Computed values

Experiment gives LaSb (Fm-3m) a formation enthalpy of -261.1 kJ/mol (300 K, direct-reaction isoperibol calorimetry). Calculations on rock-salt lanthanum antimonide (space group #225) with PBE+D3 yield a formation energy of -1.3 eV per atom. Measurements on MnPd (Pm-3m) find a volume of 15.63 Å³/atom (diffraction). Calculations on MnPd (space group #221) with OFR2 yield a volume of 14 Å³ per atom. As measured, AlO(OH) (Pmn21) has a bulk modulus of 152 GPa (powder, static compression). With r²SCAN+D3, we obtain for δ-aluminum oxyhydroxide (space group #31) a bulk modulus of 180 GPa. Measurements on CdTe (F-43m) find a shear modulus of 14.2 GPa, a Young's modulus of 37 GPa (zincblende), a Poisson's ratio of 0.4, a C11 of 53.5 GPa (300 K) and a C12 of 36.8 GPa (cubic, single crystal). Calculations on cadmium telluride (CdTe) with r²SCANh yield an isotropic shear modulus of 14.8 GPa, an isotropic Young's modulus of 39.6 GPa, an isotropic Poisson's ratio of 0.338, an elastic constant C11 of 52.5 GPa, an elastic constant C12 of 34.8 GPa and an elastic constant C13 of 34.8 GPa. With r²SCAN+rVV10, we obtain for GdCd4O(BO3)3 (space group Cm) a spin moment of Gd of 6.84 μB. In the lab, MgAg (Pm-3m) shows a volume of 16.85 Å³/atom (diffraction). With PBE0, we obtain for B2 MgAg a volume of 18 Å³ per atom. Measurements on Ti3AlC2 (P63/mmc) find a shear modulus of 124 GPa (295 K, pulse-echo ultrasound), a Young's modulus of 306 GPa and a Poisson's ratio of 0.2. Calculations on titanium aluminum carbide 312 (Ti3AlC2) (space group #194) with AM05 yield an isotropic shear modulus of 135 GPa, an isotropic Young's modulus of 321 GPa, an isotropic Poisson's ratio of 0.184, an elastic constant C11 of 377 GPa, an elastic constant C12 of 81.7 GPa and an elastic constant C13 of 74.7 GPa. Calculations on lorandite (TlAsS2) with vdW-DF2 yield a formation energy of -0.4 eV per atom. Experimentally, KTaO3 (Pm-3m) has a = 3.989 Å (cubic perovskite). Calculations on cubic potassium tantalate with PBEsol yield a lattice constant a of 3.987 Å. Calculations on Be4B (space group P4/nmm) with LAK yield an elastic constant C33 of 330 GPa, an elastic constant C44 of 187 GPa and an elastic constant C66 of 117 GPa. With LAK, we obtain for gadolinium scandate (GdScO3) (space group #62) (remark: in its own antiferromagnetic order) a magnetic moment of 0.0 μB per atom. With r²SCANh, we obtain for NZP-type RbTi2(PO4)3 an elastic constant C33 of 250 GPa, an elastic constant C44 of 89.2 GPa and an elastic constant C66 of 54.5 GPa. Measurements on YPO4 (I41/amd) find a highest zone-centre phonon of 1058 cm⁻¹ (Raman). With HSE06+D3, we obtain for xenotime yttrium phosphate (space group #141) (remark: without LO-TO splitting) a highest zone-center phonon of 1090 cm⁻¹. With revPBE+D3, we obtain for Dy-211 (BaDy2CuO5) (remark: 4f levels left out) a computed least direct gap of 0.88 eV. When CoSb2O6 (P42/mnm) is measured, the optical gap is 1.82 eV (powder, UV-visible spectroscopy). With PBE0, we obtain for trirutile cobalt antimonate a computed band gap of 2.7 eV. In experiments on SrTiO3 (Pm-3m), the highest zone-centre phonon is 546.1 cm⁻¹ (cubic perovskite, single crystal, 300 K, FTIR reflectivity). With B3LYP, we obtain for cubic strontium titanate (remark: without LO-TO splitting) a highest zone-center phonon of 522 cm⁻¹. Measurements on W18O49 (P2/m) find a = 18.334, b = 3.786, c = 14.044 Å (diffraction structure determination, on the paper's own axes). Calculations on monoclinic violet tungsten oxide with r²SCAN+D4 yield a lattice constant a of 14.030 Å, a lattice constant b of 3.781 Å, a lattice constant c of 17.696 Å and a cell angle β of 110.65 degrees. Calculations on K2Mg(CO3)2 (space group R-3m) with SCAN yield a formation energy of -2.1 eV per atom. In the lab, ZrC (Fm-3m) shows a formation enthalpy of -47.7 kcal/mol (cubic). Calculations on rock-salt zirconium carbide with rVV10 yield a formation energy of -0.8 eV per atom. When LaB6 (Pm-3m) is measured, the bulk modulus is 164 GPa (CaB6 type). With revTPSS, we obtain for lanthanum hexaboride (LaB6) (space group #221) a bulk modulus of 180 GPa. In the lab, Ag2In2GeSe6 (Cc) shows a band gap of 1.62 eV (100 K, optical absorption edge). With SCAN, we obtain for Ag2In2GeSe6 (space group #9) a computed band gap of 0.7 eV. When NdVO4 (I41/amd) is measured, the highest zone-centre phonon is 871 cm⁻¹ (Raman). With optB88-vdW, we obtain for zircon-type neodymium vanadate (remark: without LO-TO splitting) a highest zone-center phonon of 872 cm⁻¹. In the lab, CsF (Fm-3m) shows a refractive index of 1.48 (emission peak 390 nm). With r²SCAN with spin-orbit coupling, by independent particles and with the shift to HSE06's gap, at 589 nm, we obtain for rock-salt cesium fluoride (r2SCAN-optimized structure) a refractive index of 1.53 and a birefringence of 0.000. Experimentally, Si2ON2 (Cmc21) has a formation enthalpy of -888 kJ/mol (powder, 298.15 K, Knudsen-cell mass spectrometry). With rVV10, we obtain for Si2ON2 (space group Cmc21) a formation energy of -1.7 eV per atom.